Computed values

Si$_2$CGe (Pmc2$_1$, No. 26); CHGNet 0.3.0 (machine-learned potential) (remark: doubtful: it relaxed to a cell whose proportions differ from the given one's by over 8%); volume: 15 Å³ per atom
MnSr$_2$Br$_6$ (R-3, No. 148); r²SCAN (remark: doubtful: it includes the strain energy of another functional's geometry); energy of formation: -2.1 eV per atom
Ca2Ni3As (R-3m); r²SCAN; volume: 16 Å³ per atom
C$_{28}$H$_{30}$O$_2$S$_2$ (P-1, No. 2); r²SCAN+D3(BJ) (remark: without LO-TO splitting); top optical phonon: 3193 cm⁻¹
UFe2In (Fm-3m); MACE-MPA-0 (machine-learned potential) (remark: without LO-TO splitting); top optical phonon: 179 cm⁻¹
ordered Sr$_{0.25}$Ba$_{0.75}$Au (P3m1, No. 156); HSE06; energy of formation: -0.6 eV per atom
Ni$_5$Nb$_2$Ta$_2$ (Immm, No. 71); SCAN+rVV10 (remark: doubtful: it includes the strain energy of another functional's geometry); energy of formation: -0.1 eV per atom
In$_3$Au$_4$Sb$_3$ (P3m1, No. 156), -2% biaxial strain in the (0001) plane; SevenNet-l3i5 (machine-learned potential); volume: 25 Å³ per atom
BiNaS$_2$ (R3m, No. 160), R3m order with 40% unlike pairs; r²SCAN; calculated band gap: 1.6 eV [experimental value: BiNaS2 (alloy, Fm-3m): band gap 1.4 eV (nanostructure, optical absorption)]
Sn$_2$NiMgO$_6$ (R3, No. 146); HSE06; mean electron mass: 0.30 electron masses
C$_2$Cl$_4$N$_3$P (Cmcm, No. 63), at 8 GPa; HSE06+D3(BJ); volume: 15 Å³ per atom
Hf$_2$N (I4$_1$/amd, No. 141); LDA; density of states within about 0.2 eV of the Fermi level: 0.406 states/eV per atom